Calculated properties

crystal, symmetry, system, functional, result, lab value
ordered Ta₀.₅Nb₀.₅Co₃, P4/mmm, external pressure of 12 GPa, PBE, lattice constant a 3.583 Å; unit-cell parameter c 7.167 Å; calculated density 11.32 g/cc; average distance from each atom to its closest neighbor 2.531 Å; shortest bond length from Ta to its first coordination sphere 2.534 Å; distance from Ta to its farthest first-shell neighbor 2.538 Å, -
In₆Te₂Se₃S, Cm, -, r2SCAN+D3(BJ), "lattice constant a 20.79 Å; unit-cell parameter b 4.096 Å; unit-cell parameter c 10.04 Å; calculated density 5.309 g/cc; average distance from each atom to its closest neighbor 2.652 Å; ∠(a, c) of the conventional cell 117.5 degrees", -
K₅AgSe₃, P-62m, under biaxial strain of -1.5% in the (0001) plane, PBEsol, lattice constant a 8.677 Å; unit-cell parameter c 4.781 Å; calculated density 2.878 g/cc; average distance from each atom to its closest neighbor 2.936 Å; shortest bond length from Ag to its first coordination sphere 2.568 Å; distance from Ag to its farthest first-shell neighbor 2.568 Å, -
PbSi₅Ge₄C₂, Cm, under biaxial strain of +0.5% in the (001) plane, r²SCAN, lattice constant a 16.50 Å; unit-cell parameter b 3.752 Å; unit-cell parameter c 7.471 Å; calculated density 4.872 g/cc; average distance from each atom to its closest neighbor 2.143 Å; shortest bond length from Pb to its first coordination sphere 2.383 Å, -
HfSiTe, P4/nmm, -1.5% uniaxial strain along [110], PBE+D3(BJ), lattice constant a 3.611 Å; unit-cell parameter c 9.598 Å; calculated density 8.870 g/cc; average distance from each atom to its closest neighbor 2.724 Å; shortest bond length from Te to its first coordination sphere 2.874 Å; distance from Te to its farthest first-shell neighbor 2.906 Å, "unstrained HfSiTe (P4/nmm): a = 3.67, c = 9.73 Å, density = 8.47 g/cm³ (calculated from lattice parameters)"
FeCo₇, Fmmm, under biaxial strain of -2% in the (010) plane, PBE, lattice constant a 4.894 Å; unit-cell parameter b 7.230 Å; unit-cell parameter c 9.809 Å; calculated density 8.964 g/cc; average distance from each atom to its closest neighbor 2.429 Å; shortest bond length from Fe to its first coordination sphere 2.447 Å, -
NaCl-type LuBi, -, -, PBEsol, lattice constant a 6.132 Å; calculated density 11.06 g/cc; average distance from each atom to its closest neighbor 3.066 Å; shortest bond length from Bi to its first coordination sphere 3.066 Å; distance from Bi to its farthest first-shell neighbor 3.066 Å, "a = 6.14 Å (polycrystal, X-ray diffraction)"
Rb₄PtPdF₁₂, R-3m, under biaxial strain of -0.8% in the (0001) plane, PBE, lattice constant a 6.190 Å; unit-cell parameter c 30.79 Å; calculated density 4.248 g/cc; average distance from each atom to its closest neighbor 2.213 Å; shortest bond length from F to its first coordination sphere 1.949 Å; distance from F to its farthest first-shell neighbor 1.968 Å, -
ZnSnO₂, Imma, external pressure of 6 GPa, r²SCAN, lattice constant a 5.367 Å; unit-cell parameter b 5.482 Å; unit-cell parameter c 8.036 Å; calculated density 6.071 g/cc; average distance from each atom to its closest neighbor 2.041 Å; shortest bond length from Sn to its first coordination sphere 2.179 Å, -
MgCdZnS3, P3m1, -, PBE, lattice constant a 4.020 Å; unit-cell parameter c 9.882 Å; calculated density 3.582 g/cc; average distance from each atom to its closest neighbor 2.427 Å, -
AgCuAs₂S₂, Pmn2₁, -, PBEsol, lattice constant a 3.809 Å; unit-cell parameter b 11.69 Å; unit-cell parameter c 5.594 Å; calculated density 5.137 g/cc; average distance from each atom to its closest neighbor 2.301 Å; shortest bond length from Ag to its first coordination sphere 2.466 Å, -
RhCo₃Ni₄Al₈, P4/mmm, uniaxial strain ε = +2.4% along [001], LDA, lattice constant a 2.803 Å; unit-cell parameter c 23.32 Å; calculated density 6.621 g/cc; average distance from each atom to its closest neighbor 2.450 Å; shortest bond length from Ni to its first coordination sphere 2.457 Å; distance from Ni to its farthest first-shell neighbor 2.865 Å, -